Within DFT (PBE), Mg3Zn3P4 (space group #215) is found to have a CBM effective mass of 0.33 m₀. In the lab, PbTiO3 (P4mm) shows a volume of 12.62 Å³/atom (298 K, diffraction). tetragonal PTO (space group #99) was studied in PET-OMat-S+D3(BJ) (machine-learned potential), where its cell volume per atom equals 13 Å3/atom.